Simulation summary

At the HSE06 hybrid DFT level, NiSn3(PO4)4 (space group Pm) shows a theoretical minimum direct band gap of 2.19 eV and a theoretical energy gap including spin-orbit interaction of 2.04 eV.
According to r2SCAN meta-GGA, Ca₂NiZn (space group P2₁/m) has an unscreened free-carrier plasma energy ħω_p of 4.31 eV, a lowest unscreened intraband plasma energy over electric-field directions of 3.11 eV, a first (lowest) plasmon energy of 5.73 eV, a −Re(ε)/Im(ε) at a wavelength of 633 nm of 0.40, a fraction of incident sunlight absorbed by an opaque specimen of 37 % and a visible light transmittance of a 10 nm film of 34 %.
At the r2SCAN meta-GGA level, Ca₃La₂Mg₄ (space group P3̄m1) shows a Vzz(La) of -0.16 ×10²¹ V/m², an asymmetry parameter η of the La EFG tensor of 0.00, a magnitude of e²qQ/h at the La site of 0.792 MHz and a highest NQR transition frequency for La of 0.170 MHz.
According to r2SCAN meta-GGA, TiZn₂Al₅ (space group C2/m) has a cell volume per atom of 16 A^3/atom.
At the r2SCAN meta-GGA level, HfNbN (space group P4/nmm) shows an interband contribution to ε2 at 0.5 eV of 56, an interband contribution to ε2 at 0.75 eV of 45, an interband contribution to ε2 at 1 eV of 42, an interband contribution to ε2 at 1.25 eV of 44, an interband contribution to ε2 at 1.5 eV of 26 and an interband contribution to ε2 at 2 eV of 12.
According to r2SCAN meta-GGA, YFe2Si2B (space group P4/mmm) has a reflectance dip wavelength of 480 nm and a dip reflectance of 40 %.
According to HSE06 hybrid DFT, trirutile NiSb₂O₆ has a theoretical E_gap of 2.9 eV. Experimentally, NiSb2O6 (tetragonal trirutile, P42/mnm) has a band gap of 3.2 eV (powder, nanostructure, UV-vis absorption).
According to r²SCAN+rVV10, TmLuS2Br2 (space group Pmm2) has a closest Lu–S contact distance of 2.66 angstrom, a closest Tm–S contact distance of 2.66 angstrom, a closest Lu–Br contact distance of 2.75 angstrom and a closest Tm–Br contact distance of 2.76 angstrom.
According to r2SCAN meta-GGA, Mg₂Au₂Ga₃ (space group C2/m) has a ρλ along the worst axis of 15.8 ×10⁻¹⁶ Ω m².
According to r²SCAN+U, NiTeO₃ (space group Pnma) has a hole mass along the a-axis of 1.4 m0, a b-axis hole mass mh,b of 3.4 m0 and a c-axis hole effective mass of 3.5 m0.
According to r2SCAN meta-GGA, Sr2Pd3AgIn4 (space group P-4m2) has an ωp of 4.81 eV, a root mean square (RMS) electron velocity on the Fermi surface of 6.80 ×10⁵ m/s, a λ × ρ0 of 15.3 ×10⁻¹⁶ Ω m², a minimum unscreened plasma frequency of 3.95 eV, a highest plasma frequency ωp in any direction of 5.19 eV and a figure of merit ρλ along the optimal transport axis of 12.9 ×10⁻¹⁶ Ω m².
According to r2SCAN meta-GGA, SrTcF₆ (space group R3̄m) has a Nv at 300 K of 1.4e+21 cm^-3, an energy offset ΔE to the next same-spin valence band of 0.00 eV and an energy separation between the spin-up and spin-down valence-band maxima of 2.20 eV.